Lattice constant a, by material and method

RbScO2 (R-3m): lab: 3.25 Å (powder, X-ray diffraction) | calculated: LDA 3.194 Å; PBEsol 3.24 Å; r2SCAN 3.276 Å
Ba2BO3Br (P-3m1): lab: 5.516 Å | calculated: HSE06 5.517 Å; r2SCAN 5.529 Å
Cr2Co21B6 (Fm-3m): lab: 10.471 Å (Cr23C6 type (tau)) | calculated: PBE 10.37 Å
α-GeTe (R3m): lab: 4.156 Å (rhombohedral, hexagonal axes); 4.165 Å (rhombohedral distorted rocksalt, 309 K, hexagonal setting, neutron powder diffraction); 4.173 Å (300 K, diffraction); 4.162 Å (polycrystal, 295 K, XRD) | calculated: PBE0 4.173 Å; HSE06 4.177 Å; PBE 4.22 Å
Sr2Ti2Sb2OF2 (I4/mmm): lab: 4.109 Å | calculated: r2SCAN 4.099 Å; PBE 4.111 Å
CeNiAl (P-62m): lab: 6.98 Å (ZrNiAl type); 6.976 Å | calculated: r2SCAN 6.865 Å
NiAuSn2 (P-3m1): lab: 4.124 Å (single crystal, X-ray diffraction) | calculated: r2SCAN 4.123 Å; PBE 4.172 Å
huntite-type TbAl3B4O12: lab: 9.297 Å (huntite); 9.299 Å (100 K, diffraction) | calculated: PBEsol 9.316 Å
CaSeO4 (I41/a): lab: 5.054 Å (single crystal, single-crystal X-ray diffraction) | calculated: PBE 5.119 Å; r2SCAN 5.069 Å; PBEsol 5.054 Å
Tl2CdGeTe4 (I-42m): lab: 8.383 Å | calculated: PBEsol 8.318 Å; r2SCAN 8.575 Å; PBE 8.63 Å
modified-fluorite RuO2: lab: 4.859 Å (time-of-flight neutron powder diffraction) | calculated: PBEsol 4.817 Å; HSE06 4.847 Å; r2SCAN 4.844 Å
RbO4I (I41/a): lab: 5.886 Å (scheelite type); 5.87 Å (scheelite type) | calculated: HSE06 6.003 Å; PBE 6.06 Å